HSE06 hybrid DFT run on Sc3PtCu2Al3 (P-62m) (remark: doubtful: it includes the strain energy of another functional's geometry) finished: formation energy = -0.7 eV per atom
AM05 run on LaPt3B (P4mm) finished: formation energy = -0.9 eV per atom
HSE06 hybrid DFT run on Ba7Y3O2 (Cmmm) (remark: doubtful: it includes the strain energy of another functional's geometry) finished: formation energy = -0.5 eV per atom
DFT (PBEsol) run on tetragonal CoNi₅Ti (I4mm) finished: formation energy = -0.1 eV per atom
DFT (PBEsol) run on tetragonal AlMn₂Pt₃ (P4mm) finished: formation energy = -0.4 eV per atom
optB86b-vdW run on VAu2 (P6/mmm) (remark: not the ground state; doubtful) finished: formation energy = 0.1 eV per atom
r2SCAN+D3(BJ) run on tetragonal Au₃BiSe₄ (I4̄2m) finished: formation energy = 0.1 eV per atom
DFT (PBEsol) run on trigonal Al₂Cr₄FeO (P3̄m1) finished: formation energy = -0.2 eV per atom
PET-OMat-S (machine-learned potential) run on tetragonal AuPdSb₄ (P4/mmm) finished: formation energy = -0.1 eV per atom
PET-OMat-S+D3(BJ) (machine-learned potential) run on trigonal Pt₃Si₃Ti₂Zr (P3m1) finished: formation energy = -1.0 eV per atom
SevenNet-l3i5 (machine-learned potential) run on hexagonal CuHf₆SeTe (P6̄) finished: formation energy = -0.5 eV per atom
DFT (PBEsol) run on cubic Ni₇V (Fm3̄m) finished: formation energy = -0.1 eV per atom
r2SCAN meta-GGA run on thoreaulite (O₆SnTa₂) finished: formation energy = -2.8 eV per atom
AM05 run on tetragonal MnNi₆Zr (P4/mmm) (remark: doubtful: it includes the strain energy of another functional's geometry) finished: formation energy = -0.2 eV per atom
DFT (PBEsol) run on tetragonal KLi₂NaRb₄Te₄ (I4̄2m) finished: formation energy = -1.0 eV per atom
DFT (PBEsol) run on La2Rh4PdAs3 (P-4m2) finished: formation energy = -0.9 eV per atom
DFT (PBEsol) run on BeCd3S4 (P-43m) finished: formation energy = -0.7 eV per atom
DFT-LDA run on cubic LaN₂ (Fm3̄m) finished: formation energy = 0.2 eV per atom
HSE06+D3(BJ) run on rhombohedral PdPt₃Te₈ (R3̄m) (remark: doubtful: it includes the strain energy of another functional's geometry) finished: formation energy = -0.4 eV per atom
r2SCAN-L run on monoclinic ordered Sn₀.₃₇₅Ge₀.₆₂₅S (Cm) (remark: doubtful: it includes the strain energy of another functional's geometry) finished: formation energy = -0.3 eV per atom
vdW-DF-C09 run on rhombohedral IrRu₃Zr₂ (R3̄m) (remark: doubtful: it includes the strain energy of another functional's geometry) finished: formation energy = -0.4 eV per atom
DFT-LDA run on cubic NbO₆Sr₂Ti (Fm3̄m) (remark: doubtful: it includes the strain energy of another functional's geometry) finished: formation energy = -3.5 eV per atom
BEEF-vdW run on orthorhombic AlCu₃Ti₂ (Cmmm) finished: formation energy = -0.1 eV per atom
DFT-LDA run on orthorhombic ordered HgSe₀.₁₂₅Te₀.₈₇₅ (Pmm2) (remark: doubtful: it includes the strain energy of another functional's geometry) finished: formation energy = -0.1 eV per atom
DFT-LDA run on tetragonal ordered Hf₀.₅Ti₂.₅Si₂ (P4/m) (remark: doubtful: it includes the strain energy of another functional's geometry) finished: formation energy = -0.8 eV per atom
DFT-LDA run on β′-CuZn (remark: doubtful: it includes the strain energy of another functional's geometry) finished: formation energy = -0.1 eV per atom; vs experiment: formation enthalpy -23.9 kJ/mol
HSE06 hybrid DFT run on rhombohedral AgAl₄Cu₃O₈ (R3̄m) finished: formation energy = -2.1 eV per atom
OFR2 run on tetragonal AuZr₃ (P4/mmm) finished: formation energy = -0.3 eV per atom
DFT (PBEsol) run on MoSn3S5Se3 (Cm) finished: formation energy = -0.4 eV per atom
r2SCAN meta-GGA run on tetragonal CrPt₅ (P4/mmm) (remark: doubtful) finished: formation energy = -0.1 eV per atom
r2SCAN meta-GGA run on tetragonal O₄Sr₂W (I4/mmm) finished: formation energy = -2.7 eV per atom
DFT-LDA run on trigonal Al₃Ga₃N₄P₂ (P3m1) (remark: doubtful: it includes the strain energy of another functional's geometry) finished: formation energy = -0.9 eV per atom